Simulation summary

With HSE06+D3, we obtain for Hf3TiS2Se6 [C2] a theoretical bandgap energy of 0.83 eV.
Calculations on the (100) surface of SrNbO3 [I4/mcm] (11.3 Å film) with hybrid DFT (HSE06) (remark: doubtful: it includes the strain energy of another functional's geometry) yield a γ_surf of 1.35 J/m^2.
With r2SCAN+rVV10, we obtain for Fe6B2Si [Immm] a density of states within about 0.4 eV of the Fermi energy of 0.591 states/eV per atom, a spin polarisation in the vicinity of the Fermi level of -35.74 % and a max. atomic spin moment m_s of 2.562 Bohr magnetons.
With DFT-PBEsol, we obtain for the (010) surface of double perovskite Ca2CoTeO6 (5.6 Å slab) a max. atomic spin moment m_s of 0.729 Bohr magnetons.
With hybrid DFT (HSE06), we obtain for the (110) surface of IrCo4Al5 [P4/mmm] (6.1 Å slab) a work function of 4.74 eV.
Calculations on Li substituting for Co (next to 3 B) in Co23B6 [Fm-3m] (1 in 23) with PBEsol+DMFT yield a max. long-lived d moment (PM state) of 1.329 Bohr magnetons and a largest instantaneous d-electron local moment of 1.789 Bohr magnetons.
Calculations on the (001) surface of clinopyroxene cobalt metagermanate (7.4 Å slab) with GAM yield a max. atomic spin moment m_s of 2.606 Bohr magnetons.
Calculations on Sr2CaAl9 [R-3m] with hybrid DFT (HSE06) yield a density of states within about 0.4 eV of the Fermi energy of 0.338 states/eV per atom.
With r2SCAN+D3(BJ), we obtain for a neutral carbon vacancy defect (next to 3 Nb and 3 Ti) in NbTi2C3 [P-3m1] (24-atom cell, μ_i = μ_i(pure element)) a defect formation energy of 1.07 eV.
With DFT (LDA), we obtain for V substituting for Ta (next to 12 Co) in Ta3RhCo8 [P2/m] (1 in 6) a density of states within about 0.4 eV of the Fermi energy of 1.073 states/eV per atom.
With DFT-PBEsol, we obtain for ScPtGa [Pnma] a density of states within about 0.4 eV of the Fermi energy of 0.478 states/eV per atom.
Calculations on manganese at the chromium position (next to 8 Au and 4 Cr) in Cr3Au5 [Cmmm] (1 in every 12 substituted) with DFT-PBEsol (remark: not the ground state) yield a density of states within about 0.4 eV of the Fermi energy of 0.792 states/eV per atom, a spin polarisation in the vicinity of the Fermi level of 34.38 %, a cell spin magnetic moment of 48.15 Bohr magnetons and a max. atomic spin moment m_s of 3.918 Bohr magnetons.
Calculations on platinum at the rhodium position in TaRh2Zn [I4/mmm] (1 in every 16 substituted) with DFT (r2SCAN) yield a density of states within about 0.4 eV of the Fermi energy of 0.318 states/eV per atom.
With DFT-PBEsol, we obtain for zinc at the gold position (next to 3 Au and 4 In) in Au3In4Bi3 [P3m1] (1 in every 9 substituted) an energy of substitution of 0.16 eV.
Calculations on Au substituting for Pd (next to 4 Pd and 8 Pt) in IrPt4Pd3 [C2/m] (1 in 12) with BEEF-vdW yield a density of states within about 0.4 eV of the Fermi energy of 1.447 states/eV per atom.
With hybrid DFT (HSE06), we obtain for the (010) surface of Co2AgCu2Al5 [Cm] (4.0 Å slab) a work function of 4.34 eV.
With hybrid DFT (HSE06), we obtain for magnesium molybdate (MgMoO4) [Cmcm] a unit cell dimension a of 5.729 Å, a lattice parameter b of 8.664 Å and a c lattice constant of 6.421 Å.
With hybrid DFT (HSE06), we obtain for the (11-20) surface of Sc2SiS [R-3m] (9.2 Å slab) a theoretical bandgap energy of 0.00 eV.
Calculations on germanium at the silicon position in Sc4Si3 [I-43d] (1 in every 12 substituted) with rev-vdW-DF2 (remark: doubtful: it includes the strain energy of another functional's geometry) yield an energy of substitution of -0.30 eV.
With hybrid DFT (HSE06), we obtain for the (010) surface of HNiOCl [R3m] (4.9 Å slab) (remark: doubtful: the result may have an error that comes from the set-up or the analysis) a max. atomic spin moment m_s of 1.711 Bohr magnetons.
Calculations on FeTaTe3 [P21/m] with HSE06+D3(BJ) yield a net magnetic moment μ of 0.51 μB per atom.
With hybrid DFT (HSE06), we obtain for P substituting for S (site 4 of 7) in SnGa4S7 [Pc] (1 in 14) a theoretical maximum gap around the Fermi energy of 2.790 eV and a theoretical HOMO-LUMO energy gap ΔE_HL of 0.000 eV. Measurements on undoped SnGa4S7 (Pc) find a band gap of 3.1 eV.
Calculations on copper at the gold position in ZrPd9Au2 [P4/mmm] (1 in every 4 substituted) with DFT-PBEsol yield a density of states within about 0.4 eV of the Fermi energy of 0.858 states/eV per atom.
Calculations on a neutral Fe vacancy in Fe2CoAl4 [I4/mmm] (28-atom cell) with r2SCAN+rVV10 (remark: doubtful: the average over energy may be far from the value at the Fermi level itself, and can even change the other way) yield a density of states within about 0.4 eV of the Fermi energy of 0.675 states/eV per atom.
With SevenNet-l3i5 (machine-learned potential), we obtain for Ag3Cu [P4/mmm] a cell volume per atom of 16.6 Å3/atom.
Calculations on the (10-11) surface of Fe2Sb3 [R-3c] (5.2 Å slab) with hybrid DFT (HSE06) (remark: doubtful: it includes the strain energy of another functional's geometry) yield a γ_surf of 0.01 J/m^2.
Calculations on a neutral Cu vacancy (site 2 of 2) in Cu2GeSe3 [P31m] (36-atom cell) with DFT-PBEsol yield a density of states within about 0.4 eV of the Fermi energy of 0.437 states/eV per atom.
Calculations on a neutral Sc-on-Ga antisite in Sc2Ga2AlN5 [C2/m] (30-atom cell) with hybrid DFT (HSE06) yield a theoretical maximum gap around the Fermi energy of 2.557 eV and a theoretical HOMO-LUMO energy gap ΔE_HL of 2.557 eV.
Calculations on the (11-20) surface of Ti4GaC2Se [P-6m2] (4.7 Å film) with r2SCAN+D3(BJ)-ATM yield a γ_surf of 2.42 J/m^2.
With hybrid DFT (HSE06), we obtain for Co4Fe3Ni [P-4m2] a theoretical bandgap energy of 0.00 eV.
Calculations on the (110) surface of VO2 [I4/m] (14.1 Å film) with DFT (r2SCAN) yield a work function of 5.83 eV. Experimentally, VO2 (P21/c) has a work function of 4.81 eV.
With v2-sregTM, we obtain for silver at the rhodium position in L12 VRh3 (1 in every 24 substituted) a density of states within about 0.4 eV of the Fermi energy of 0.772 states/eV per atom.